Computed values

At the HSE06 level, Rb2AcBiS4 [P2/m] (4 GPa) shows a cell length a of 7.258 Å, a lattice parameter b of 4.199 Å, a unit cell dimension c of 7.820 Å, a ρ of 5.386 g/cm³ and a mean nearest-neighbour (NN) spacing of 2.943 Å.
At the r²SCAN+SOC level, Zr3N2 [R-3m] (under uniaxial strain of +2.4% in the [1-100] direction) shows an electronic density of states near the Fermi level (within about 0.2 eV) of 0.425 states/eV per atom.
At the PBEsol+D3 level, BaLa2S4 [Fd-3m] (remark: doubtful: it includes the strain energy of another functional's geometry) shows a formation energy of -2.21 eV per atom.
According to WC, MgHg5S3Se3 [P3m1] has a V/N of 26.8 Å³/atom.
At the PET-MAD-S 1.6 (machine-learned potential) level, KNa2Au3P2 [R-3m] (sheared by +1.5% between the [1-100] and [0001] axes) (remark: without LO-TO splitting) shows a highest-frequency Γ mode without LO–TO splitting of 342 1/cm.
At the PBEsol level, ZnIn2SnO6 [R3] (-1.2% uniaxial strain along [0001]) shows a calculated min. direct gap of 1.264 eV.
According to RS-DDH, CsCu2BiCl6 [R-3] (under uniaxial strain of -1% in the [0001] direction) has a calculated bandgap energy of 4.55 eV.
At the r²SCAN level, BeCdGe2As4 [I-4] shows a wavenumber of the lowest-lying optical phonon at the Brillouin zone centre (negative if imaginary) of 70.92 1/cm, a direction-averaged lattice contribution to the thermal conductivity at 300 K of 14.57 W/(m·K), a basal-plane (⊥ c) lattice thermal conductivity at T = 300 K of 15.42 W/(m·K), a lattice thermal conductivity κ_L along c at 300 K of 12.89 W/(m·K) and an isotropic average of the lattice thermal conductivity tensor at 300 K in the absence of isotopic disorder of 15.16 W/(m·K).
According to HSE06, Cs2KIrH6 [Fm-3m] has a calculated min. direct gap of 4.026 eV, a Hill-averaged shear modulus G_H of 12.12 GPa, an E_Hill of 31.01 GPa, an elastic tensor component C11 of 34.83 GPa, an elastic tensor component C12 of 17.69 GPa and an elastic tensor component C44 of 15.29 GPa.
According to WC, Au5Ag [P4/mmm] (remark: doubtful) has an electronic density of states near the Fermi level (within about 0.2 eV) of 0.256 states/eV per atom.
At the PBEsol level, SrIr3B2 [P6/mmm] shows a formation energy of -0.50 eV per atom.
According to r²SCAN, LaAuAlSi2 [I4mm] has a V/N of 19.9 Å³/atom.
At the PBEsol level, TaAgAl2 [P4/mmm] shows an elastic tensor component C13 of 101.7 GPa, an elastic tensor component C33 of 165.3 GPa, an elastic tensor component C44 of 58.79 GPa, a polarization-averaged intraband plasma energy of 4.333 eV, an intraband plasma frequency ω_p (E ∥ ab) of 4.425 eV and a (ρλ)_avg over directions of 17.07 10⁻¹⁶ Ω m².
At the HSE06 level, Cu2CoCrO4 [C2/m] (-2.4% biaxial strain in the (001) plane) shows a largest single-site spin moment (m_max) of 2.794 Bohr magnetons.
According to LDA, Y2AsN [P4/mmm] has a V/N of 18.7 Å³/atom.
At the r²SCAN level, RbK3Po2 [P-4m2] shows a formation energy of -1.09 eV per atom.
According to mTASK, InGa2AlSb4 [I-4] has an electron effective mass of 0.06 m_e.
At the HSE06 level, Cu10SnGe [C2/m] (6 GPa) shows a calculated bandgap energy of 0.00 eV.
At the PBEsol level, Sr2CaIn3Bi6 [C2/m] (sheared by +1.5% between the [001] and [010] axes) (remark: without LO-TO splitting) shows a highest-frequency Γ mode without LO–TO splitting of 149 1/cm.
According to PET-OMat-S (machine-learned potential), BaYSb [P4/nmm] has an elastic tensor component C44 of 12.24 GPa, a Poisson's ratio ν_H in the Hill approximation of 0.280, an aggregate compressional wave velocity V_P of 3.105 km/s, a v_t (polycrystal) of 1.716 km/s and an elastic-constant Debye temperature T_D of 171.5 K.
At the SevenNet-0 (machine-learned potential) level, Sn5S2Te3 [Cm] (under biaxial strain of +2% in the (001) plane) shows a wavenumber of the lowest-lying optical phonon at the Brillouin zone centre (negative if imaginary) of 24.94 1/cm.
At the PBEsol level, Na2GeBrCl3 [Amm2] (remark: doubtful: the cell and its end members may not have kept one structure) shows an excess enthalpy over a mechanical mixture of Cmmm Na2GeBr4 and Cmmm Na2GeCl4 of -5.713 meV/atom.
At the r²SCAN level, RaSr2Se3 [P-3m1] (+2% equibiaxial strain in (11-20), other strain components zero) (remark: without LO-TO splitting) shows a highest-frequency Γ mode without LO–TO splitting of 172 1/cm.
At the HSE06 level, ScCuSe2 [P-3m1] shows a calculated bandgap energy of 1.12 eV.
According to PET-OMAD-S (machine-learned potential), In3Ga3PAs5 [Pmm2] has a B_0 of 60 GPa.
At the r²SCAN level, TiW2NbSi4 [Pmm2] shows a cell length a of 3.115 Å, a lattice parameter b of 7.948 Å, a unit cell dimension c of 4.817 Å, a ρ of 8.642 g/cm³ and a mean nearest-neighbour (NN) spacing of 2.592 Å.
When unstrained ZrCo2 (Fd-3m) is measured, the volume is 13.89 Å³/atom (diffraction). According to SevenNet-0 (machine-learned potential), C15 ZrCo2 [Fd-3m] (-0.8% uniaxial strain along [001]) has a V/N of 13.8 Å³/atom.
At the r²SCAN level, RbK2InCl4 [P2/m] (under biaxial strain of +1.5% in the (001) plane) (remark: without LO-TO splitting) shows a highest-frequency Γ mode without LO–TO splitting of 146 1/cm.
At the LDA level, TiIr2In [Fm-3m] shows a formation energy of -0.47 eV per atom.
According to PBEsol, CdScAsS [R3m] has a calculated bandgap energy of 1.25 eV.
At the PET-OMAD-S+D3(BJ) (machine-learned potential) level, BaSrCdAs2 [Cmc21] shows a V/N of 28.0 Å³/atom.
According to HSE06, Cu2HgSiSTeSe2 [Cm] has a calculated bandgap energy of 1.03 eV.